DFT results

We ran DFT-LDA on Pb3P4 [P-43m] (remark: doubtful: this method may have relaxed the cell to another structure than the given one) and found that its volume is 24.2 Å³/atom.

We ran SG4 on K2AuCuSe2 [C2/m] and found that its volume is 31.3 Å³/atom.

We ran HSE06+D3(BJ) on La2GeBr2 [P-3m1] (remark: doubtful: it includes the strain energy of another functional's geometry) and found that its energy of formation is -1.82 eV/atom.

When C2H2Cl4 [P21/c] (at 1 GPa) is calculated with rVV10, the calculated band gap is 4.68 eV.

When C6H14N2Te10 [P-1] is calculated with HSE06+D3(BJ), the lowest optical phonon at the zone centre (negative if imaginary) is 36.64 cm⁻¹.

When LiNbPtZn [F-43m] is calculated with N12, the energy of formation is -0.41 eV/atom.

We ran HSE06 hybrid DFT on BaMgF4 [Cmcm] and found that its volume is 14.5 Å³/atom. Experiment gives BaMgF4 (Cmc21) a volume of 14.43 Å³/atom (10 K, diffraction).

When WSiSe [P4/nmm] is calculated with r²SCAN+rVV10, the energy of formation is -0.12 eV/atom.

When V4Pd4AgAu3 [C2] (-1% biaxial strain in the (001) plane) is calculated with r2SCAN meta-GGA, the density of states within about 0.4 eV of the Fermi level is 0.841 states/eV per atom, the spin polarisation near the Fermi level is 41.76 % and the largest spin moment on one atom is 1.700 μB.

When Ga2Te2ClBr [Cm] is calculated with HSE06+D3, the calculated band gap is 2.07 eV.

When monoclinic benzene (C6H6) is calculated with HSE06+D3, the lowest optical phonon at the zone centre (negative if imaginary) is 47.84 cm⁻¹.

When ZrPt3Ge2Si2 [Pm] is calculated with GGA-PBEsol, the bulk modulus is 145 GPa.

We ran HISS on Ti3TaCo4Ga4 [Pmm2] and found that its net moment is 0.68 μB/atom.

When Cd4Sn4PNAs6 [P1] (on the lattice of Zn4Sn4PNAs6) is calculated with GGA-PBEsol (remark: doubtful: the result may have an error that comes from the set-up or the analysis), the mean distance from the Cd site to its first shell of neighbours is 2.478 Å.

We ran SevenNet-l3i5 (machine-learned potential) on Cu3SO4F [P-43m] and found that its elastic constant C11 is 80.01 GPa, its elastic constant C12 is 83.00 GPa and its elastic constant C44 is -53.80 GPa.

When Ba3Ga2Ge2 [Immm] (+2.4% biaxial strain in the (001) plane) is calculated with AM05, the density of states within about 0.2 eV of the Fermi level is 0.374 states/eV per atom.